First-principles data

When orthorhombic HFeO2 (space group Cmcm, No. 63) is calculated with r2SCAN meta-GGA (remark: not the ground state; doubtful: it includes the strain energy of another functional's geometry), the formation energy from the elements is -1.3 eV/atom. Experimentally, HFeO2 (Cmcm) has a formation enthalpy of -549.6 kJ/mol (powder, 298.15 K, acid-solution calorimetry).